formula; symmetry; system; expt.; functional; remark; result
AgAlLi2N2(100); No. 31; 6.4 Å thick layer; -; HSE06@PBE; doubtful: the cells may differ in a second way, such as a distortion that only some of them made, so their differences needn't come from the stated change; calculated E_g (direct) 2.201 eV
GeSi5Sn2; No. 156; Al_Ge, site fraction 1/4; -; PBE; doubtful; electronic density of states near the Fermi level (within about 0.4 eV) 0.104 states/eV per atom
rhombohedral S2W; -; 2D slab, 2-layer-thick film; S2W (R3m): ionisation energy 5.74 eV (film, 1 layer); r2SCAN+rVV10; doubtful; IP 5.5 eV
ZrTiS4; P21/m; (010) surface, 3.7 Å film; -; PBEsol; -; conduction band minimum below the vacuum level 5.0 eV
HfNa2O4Zn(010); No. 12; 6.3 Å thick layer; -; r²SCAN; -; "mean nearest-neighbor separation 2.062 Å; film thickness measured between the outermost atomic centers 5.040 Å; closest atom–atom distance 1.942 Å"
3C-CSi(110); No. 216; film thickness: 20.1 Å, termination: H; -; PBE; -; "centre-to-centre vertical distance between the film's highest and lowest atoms other than hydrogen 18.55 Å; minimum pair distance r_min (H atoms omitted) 1.875 Å"
ZB InP(110); -; 4.2 Å thick layer; electron affinity 4.38 eV (single crystal, (110) face, photoelectric threshold minus gap); r²SCAN; -; conduction band minimum below the vacuum level 3.5 eV
BaCu2Ga(11-20); No. 166; 4.3 Å thick layer; -; PBE; -; E_vac − E_F 2.9 eV
Ge2Si4W3; No. 139; -; -; PBE; -; "cell parameter a 3.269 Å; c 24.03 Å"
GeNiPdSi(100); No. 31; 8.4 Å thick layer; -; PBE; -; γ_surf 1.3 J/m²
C2SiV(11-20); No. 156; 6.2 Å thick layer; -; PBEsol; -; electronic density of states near the Fermi level (within about 0.2 eV) 0.455 states/eV per atom
NbO4Y(001); No. 13; 10.5 Å thick layer; -; rVV10; doubtful: it includes the strain energy of another functional's geometry; γ_surf 1.1 J/m²
Pt2SSe3; P3m1; Te substituting for Se (site 1 of 3), 1 in 12; -; optB88-vdW; doubtful: it includes the strain energy of another functional's geometry; energy of substitution 0.2 eV
B31 GeRh(001); -; 9.7 Å thick layer; -; vdW-DF-cx; -; electronic density of states near the Fermi level (within about 0.2 eV) 0.540 states/eV per atom
MgCd2ZnS4; P3m1; neutral Zn vacancy, under +0.5% of biaxial strain in the (0001) plane, 32-atom cell; -; PBEsol; -; "mean outward relaxation of the nearest neighbours around the defect 0.074 Å; largest host-atom relaxation distance 0.299 Å"
CrO3; No. 40; neutral V_Cr, supercell size: 32 atoms, chemical potential limit: O-rich; -; LDA; doubtful: it includes the strain energy of another functional's geometry; formation energy E_f 2.6 eV